DFT results

tetragonal P2 S6 Th1 (space group P4<sub>2</sub>/m); HSE06; computed direct gap E<sub>g</sub>,dir 3.639 eV
post-perovskite magnesium metasilicate; PBEsol; computed energy gap 4.86 eV; vs measured: MgSiO3 (enstatite, Pbca): band gap 8.8 eV (300 K, normal-incidence specular reflectance)
Co2Ni3Cu (space group P-3m1), (0001) surface, 12.1 Å film; r2SCAN; WF 4.75 eV
Heusler MnCu<sub>2</sub>In; HSE06; electronic density of states near the Fermi level (within about 0.2 eV) 0.240 states/eV per atom; spin polarization near the Fermi level -13.53 %; maximum local spin moment 4.362 μB
Mg1 Zn2 Zr1, film with its surfaces parallel to the (110) planes, roughly 12 angstroms thick; HSE12s; computed energy gap 0.00 eV
tetragonal La1 Pt2 Si1 Zn1 (space group P4/nmm), point defect Al<sub>Zn</sub>, 12.5% Al substitution; SG4; electronic density of states near the Fermi level (within about 0.4 eV) 0.697 states/eV per atom
trigonal C1 Nb1 Ta1 (space group P3m1), vanadium substitutional on Nb, 11.1% V substitution; LAK; electronic density of states near the Fermi level (within about 0.4 eV) 0.274 states/eV per atom
cubic sodium hydride (NaH) (space group Fm-3m); r²SCAN+D3(BJ); bulk modulus B 26 GPa; vs measured: bulk modulus 19.4 GPa (powder, high-pressure X-ray diffraction)
cubic Mn1 S4 Sc3 (space group Pm-3m); r2SCAN; speed of sound (longitudinal, polycrystalline) 6.866 km s⁻¹; transverse sound velocity v<sub>t</sub> of the polycrystalline aggregate 3.891 km s⁻¹; θ<sub>D</sub> from elastic constants 494.8 K
rhombohedral dilead trioxide (Pb<sub>2</sub>O<sub>3</sub>) (space group R-3), (11-20) surface plane, d<sub>slab</sub> = 8.6 Å; HSE06; VBM depth below vacuum 6.57 eV
monoclinic thallium(I) metaphosphate (TlPO<sub>3</sub>) (space group P2<sub>1</sub>/c), (001) surface plane, d<sub>slab</sub> = 18.1 Å; PBEsol; E<sub>vac</sub> − E<sub>CBM</sub> 2.79 eV
hexagonal C2 Mo1 Sc1(11-20) surface (space group P6<sub>3</sub>/mmc), d<sub>slab</sub> = 7.8 Å; mBEEF; WF 3.67 eV
tetragonal Ag1 Au6 In2 (space group P4<sub>2</sub>/mnm); HSE06; computed energy gap 0.00 eV
millerite (nickel sulphide) (space group R3m), (11-20) surface plane, d<sub>slab</sub> = 18.8 Å; r2SCAN; WF 5.42 eV
tetragonal Ag4 Cu1(001) surface (space group P4/nmm), d<sub>slab</sub> = 19.1 Å; HSE06; electronic density of states near the Fermi level (within about 0.2 eV) 0.235 states/eV per atom
Sn3ZnO4 (space group Amm2), Ga substituting for Zn (site 1 of 2), 1 in 4; LDA; net μ<sub>spin</sub> per cell 0.926 μB; maximum local spin moment 0.399 μB